We ran evGW0@r²SCAN on ordered GeSe0.5Te0.5 (space group Pmn2_1) and found that its computed band gap is 0.77 eV.

When SrBi2O6 (space group P-31m) (at 5 gigapascals) is calculated with SCAN, the computed smallest direct gap is 2.252 eV.

When InBi (space group P4/mmm) (at 4 GPa) is calculated with TASK (remark: doubtful), the mean Fermi velocity is 9.983 10⁵ m/s.

When wurtzite InSb (space group P6_3mc) (at 1 gigapascals) is calculated with LDA (VWN), the computed band gap is 0.00 eV. Experiment gives InSb (sphalerite, F-43m) at ambient pressure a band gap of 0.18 eV (at Γ).

When n-butane (C4H10) (at 1 gigapascals) is calculated with GLLB-SC (remark: doubtful), the hole mass (harmonic mean over directions) is 4.453 m_e.

We ran MACE-MPA-0 (machine-learned potential) on rutile GeO2 (space group P4_2/mnm) and found that its bulk modulus is 204 GPa. In the lab, it shows a bulk modulus of 265 GPa (rutile type, K' fixed at 4, high-pressure X-ray diffraction).

When C13H10N4O5 (space group C2) (at 1.5 GPa) is calculated with HSE06+D3(BJ), the computed band gap is 2.74 eV.

We ran MACE-MPA-0 (machine-learned potential) on Lu6TeO12 (space group R-3) and found that its formation energy is -3.38 eV/atom.

We ran MS0 on LaB6 (space group Pm-3m) (fixed CaB6 cell) and found that its density of states within about 0.2 eV of the Fermi level is 0.127 states/eV per atom.

We ran r2SCAN meta-GGA on Na8Mo2N4SO3 (space group P1) and found that its longest distance from O to its first shell of neighbours is 1.894 Å.

When Cu2MnHfS4 (space group I-42m) (+2% biaxial strain in the (010) plane, other dimensions held) is calculated with DFT (PBEsol), the largest spin moment on one atom is 4.029 μB, the energy relative to the unstrained cell is 8.157 meV/atom and the mean in-plane stress, positive in tension is 3.251 GPa.

When CBr4 (space group C2/c) (at 8 gigapascals) is calculated with HSE06+D3, the computed band gap is 3.52 eV.

We ran rev-vdW-DF2 on ordered WSe1.25S0.75 (space group Cm) (+0.75% axial strain in the [010] direction) and found that its energy relative to the unstrained cell is 0.626 meV/atom and its uniaxial stress, positive in tension is 1.442 GPa.

When LaAlHfO5 (space group C2/c) is calculated with DFT (PBEsol), the volume is 13.0 Å³/atom.

We ran rVV10 on Ta2Se (space group P4/nmm) (-1% isotropic strain within the (001) plane) and found that its volume is 19.6 Å³/atom. In experiments on unstrained Ta2Se (P4/nmm), the volume is 18.67 Å³/atom (diffraction).

We ran LAK on Hf2NbWC4 (space group C2/m) and found that its density of states within about 0.2 eV of the Fermi level is 0.304 states/eV per atom.

We ran DFT (PBEsol) on rutile VO2 (space group P4_2/mnm) (+2.4% axial strain in the [110] direction) and found that its density of states within about 0.2 eV of the Fermi level is 0.530 states/eV per atom, its spin polarisation near the Fermi level is 77.08 %, its largest spin moment on one atom is 1.025 μB, its energy relative to the unstrained cell is 7.532 meV/atom and its uniaxial stress, positive in tension is 10.47 GPa.

We ran r2SCAN meta-GGA on Be4HgTe5 (space group I-4m2) and found that its electron effective mass is 0.78 m_e.

When Cd2Pb3Sn3S8 (space group Pmm2) (+1.5% axial strain in the [100] direction) is calculated with r²SCAN0, the computed band gap is 0.84 eV.

We ran MACE-MPA-0 (machine-learned potential) on Zr4Ti2MoBi (space group Amm2) and found that its shear modulus (Hill average) is 27.42 GPa, its Young's modulus (Hill average) is 75.80 GPa, its Poisson's ratio (Hill average) is 0.382, its longitudinal speed of sound in a polycrystal is 4.312 km/s, its transverse speed of sound in a polycrystal is 1.883 km/s and its elastic Debye temperature is 231.1 K.

When SrSe2 (space group C2/c) is calculated with r2SCAN meta-GGA, the computed band gap is 0.83 eV.

When PbTe (space group P6_3/mmc) (hexagonal wurtzite as starting point) is calculated with PET-MAD-S 1.6 (machine-learned potential), the volume is 43.3 Å³/atom. When PbTe (Fm-3m) is measured, the volume is 33.90 Å³/atom (diffraction).

When Rh7Co (space group I4/mmm) is calculated with DFT (PBEsol), the density of states within about 0.4 eV of the Fermi level is 1.369 states/eV per atom and the largest spin moment on one atom is 1.716 μB.

When MnFe8Co3Ni4 (space group P4mm) is calculated with DFT (PBEsol) (remark: doubtful), the volume is 10.6 Å³/atom.